hafnium oxysulfide in P213, cubic / PBE0@PBE / calculated band-gap energy 4.83 eV
Tl2OsBr6 in Fm-3m, cubic / PBEsol / cell volume per atom 28.6 Å3/atom
Hf3ZrO8 in Amm2, orthorhombic, ε_[100] = +1.6%, uniaxial / PBEsol / cell volume per atom 11.0 Å3/atom
CuZn2O3 in Cm, monoclinic / MACE-MPA-0 (machine-learned potential) / lowest optical phonon frequency at Γ (imaginary shown as negative) 66.99 1/cm
InGaSe2 in R3m, rhombohedral / optB88-vdW / cell volume per atom 28.2 Å3/atom
Ni3Ag3Sn2 in Pmm2, orthorhombic / PBEsol / cell volume per atom 15.2 Å3/atom
A7 antimony / LDA / G_Hill 29.29 GPa / aggregate Young's modulus Y (VRH) 71.95 GPa / C11 102.7 GPa / C12 28.10 GPa / C13 26.72 GPa / C33 51.17 GPa; vs measured: shear modulus = 20.7 GPa (A7), Young's modulus = 75.8 GPa, C11 = 99 GPa (rhombohedral A7, single crystal), C12 = 31.4 GPa (trigonal, single crystal, 298 K), C13 = 26.1 GPa (trigonal, single crystal, 293 K), C33 = 44.8 GPa (trigonal, single crystal, 298 K)
BeCdNCl in P3m1, trigonal / GW (G0W0@PBE) / calculated smallest direct gap 1.230 eV
TiPdSi2 in Pmn21, orthorhombic / PBEsol / DOS within ~0.2 eV of EF 0.430 states/eV per atom
silver chromium disulfide in C2/m, monoclinic, -1.2% (001) biaxial strain / MACE-MPA-0 (machine-learned potential) (remark: doubtful) / energy relative to the unstrained structure 2.382 meV/atom / half-trace of the in-plane stress tensor (compression negative) -1.564 GPa
AuCo4In3 in P-6m2, at 7.5 GPa / PBEsol / lattice parameter a 2.824 Å / lattice constant c 17.65 Å / density 10.58 g/cm3 / avg. NN distance rNN 2.533 Å / shortest In–neighbor distance in the first coordination shell 2.699 Å / maximum first-shell bond length around indium 2.824 Å
W2TeO9 in Imma, orthorhombic, Imma ordering, 67% unlike pairs / PBE / cell volume per atom 15.1 Å3/atom